DFT results

We ran PET-OMat-S (machine-learned potential) on NbCrCo in Imma (at 3 GPa) and found that its volume is 13 Å³ per atom.
When BaHgAsH in #129 (-1% biaxial strain in the (001) plane) is calculated with PBEsol, the lowest q = 0 optical phonon frequency ν_opt (minus sign if imaginary) is 37.72 cm-1.
We ran HSE06 on BiAg2GaS4 in #82 and found that its calculated bandgap is 2.3 eV.
We ran PBEsol+U on BaSi2 in P6/mmm and found that its mean density of states in a window of roughly ±0.2 eV centred on E_F is 0.583 states/eV per atom and its mean Fermi velocity ⟨v_F⟩ is 5.671 10⁵ m/s.
We ran LDA on ZrSiC2 in P3m1 (at 10 GPa) and found that its calculated bandgap is 0.9 eV.
When W2AlC in P63/mmc (-2.25% biaxial strain in the (10-10) plane, other dimensions held) is calculated with PET-MAD-S 1.6 (machine-learned potential), the lowest q = 0 optical phonon frequency ν_opt (minus sign if imaginary) is 61.35 cm-1.
When MnB2 in P63/mmc (on the lattice of WB2) is calculated with OFR2, the mean density of states in a window of roughly ±0.4 eV centred on E_F is 0.509 states/eV per atom, the spin polarisation in the vicinity of the Fermi level is 11.29 % and the maximum local spin moment is 2.710 Bohr magnetons. As measured, unstrained MnB2 (P6/mmm) has an ordered moment of 2.6 μB (powder, for Mn, neutron diffraction).
We ran PET-MAD-S 1.6+D3(BJ) (machine-learned potential) on In2Se3 in #8 and found that its highest phonon frequency at q = 0 for the cell used in the calculation is 215.4 cm-1.
We ran PBEsol+D3(BJ) on Sr2ZnNAs in #11 (remark: doubtful: it includes the strain energy of another functional's geometry) and found that its E_f is -0.9 eV per atom.
We ran r²SCAN+D3(BJ)-ATM on CuAl3P2S2 in #115 and found that its volume is 19 Å³ per atom.
When MgZn4SeTe4 in #44 (+2.4% uniaxial strain along [001], other dimensions held) is calculated with MACE-MPA-0 (machine-learned potential), the strain energy E_s is 3.105 meV per atom and the σ (uniaxial, tension positive) is 1.394 GPa.
When Ca3Al4Zn2 in #189 is calculated with r2SCAN (remark: doubtful), the mean density of states in a window of roughly ±0.2 eV centred on E_F is 0.426 states/eV per atom.
When Ti4Zn in #139 (+2.4% biaxial strain in the (100) plane) is calculated with PBEsol (remark: without LO-TO splitting), the highest phonon wavenumber at q = 0 (without LO–TO splitting) is 242 cm-1.
When cubic KTaO3 (+2.4% shear strain between [001] and [110]) is calculated with PET-OMat-S (machine-learned potential) (remark: without LO-TO splitting), the highest phonon wavenumber at q = 0 (without LO–TO splitting) is 518 cm-1. Experiment gives unstrained KTaO3 (Pm-3m) a highest zone-centre phonon of 543 cm⁻¹ (powder, 300 K, infrared reflectivity).
We ran r2SCAN on FeWB4 in #71 (remark: doubtful; without LO-TO splitting) and found that its highest phonon wavenumber at q = 0 (without LO–TO splitting) is 878 cm-1.
We ran MACE-MPA-0 (machine-learned potential) on TiPt6Pd in #123 and found that its volume is 15 Å³ per atom.
We ran LDA on Tl3TeI in #12 and found that its lowest q = 0 optical phonon frequency ν_opt (minus sign if imaginary) is 17.34 cm-1.
When ScAl5N6 in P31m is calculated with B3LYP, the calculated minimum direct band gap is 5.704 eV.
We ran LDA on Y2RhGe in #38 and found that its mean density of states in a window of roughly ±0.2 eV centred on E_F is 0.718 states/eV per atom and its mean Fermi velocity ⟨v_F⟩ is 3.086 10⁵ m/s.
When Cu2SiO4 in #122 (+0.8% biaxial strain in the (001) plane) is calculated with r2SCAN, the lowest q = 0 optical phonon frequency ν_opt (minus sign if imaginary) is -57.63 cm-1.
We ran r2SCAN on Rb2SrOsO6 in #225 (remark: doubtful) and found that its harmonic mean of the directional hole effective masses is 2.974 m₀.
When LuZrTaO6 in #102 is calculated with r²SCAN+rVV10, the harmonic mean of the directional hole effective masses is 2.820 m₀.
We ran PET-MAD-S 1.6 (machine-learned potential) on Ba2Zn4Bi3P in #21 (+3% biaxial strain in the (001) plane, other dimensions held) (remark: doubtful: it relaxed to a cell whose proportions differ from the given one's by over 8%; without LO-TO splitting) and found that its highest phonon wavenumber at q = 0 (without LO–TO splitting) is 189 cm-1.
When Fe6Co3Ni in #38 is calculated with SOGGA, the volume is 11 Å³ per atom.